PET-OMAD-S (machine-learned potential) predicts that Sc5AlN6 in #10 has a formation energy from the elements of -1.9 eV per atom.
r2SCAN+rVV10 predicts that VS2 in #166 (remark: not the ground state; doubtful; without LO-TO splitting) has a highest-frequency Γ mode without LO–TO splitting of 447 1/cm. Experiment gives VS2 (P-3m1) a highest zone-centre phonon of 390 cm⁻¹ (powder, 5 K, far-infrared absorption in a CsI pellet).
DFT-HSE06 predicts that CsNaMg2As2 in #99 has a calculated band gap Eg of 1.4 eV.
BEEF-vdW gives GaBNAs in #26 an average DOS within approximately ±0.2 eV of the Fermi level of 0.072 states/eV per atom.
DFT-PBEsol predicts that MgCdSSe in #160 has an average volume per atom of 25 A^3/atom.
MACE-MPA-0 (machine-learned potential) gives Sr2IBr3 in #115 a C44 of 0.44 GPa and a Poisson's ratio (Voigt–Reuss–Hill average) of 0.409.
PET-OMat-S (machine-learned potential) gives AgGa3As2Te2 in #115 an incompressibility of 48 GPa.
DFT (LDA) gives LaNb2Ru3 in #123 an average DOS within approximately ±0.4 eV of the Fermi level of 0.700 states/eV per atom.
MACE-MPA-0 (machine-learned potential) predicts that Ag2Li2SrP2 in #166 has an incompressibility of 56 GPa.
DFT-PBEsol gives CaRu2Al3 in #123 (remark: without LO-TO splitting) a highest-frequency Γ mode without LO–TO splitting of 375 1/cm.
DFT (LDA) gives cubic Ca2Sn in Fm-3m an average volume per atom of 33 A^3/atom.
DFT-r2SCAN gives TiNiIrAl in F-43m (at 8 GPa) (remark: without LO-TO splitting) a highest-frequency Γ mode without LO–TO splitting of 341 1/cm.
GW (G0W0 from HSE06) gives TiSiO4 in #82 a calculated minimum direct band gap of 7.709 eV.
DFT (LDA) predicts that Mo2SiP in #31 has an average DOS within approximately ±0.2 eV of the Fermi level of 0.577 states/eV per atom.
MN15 gives KRb2P in #225 an average volume per atom of 36 A^3/atom.
HSEsol predicts that MgYCo4 in #216 has a total magnetic moment per atom of 1.0 μ_B/atom.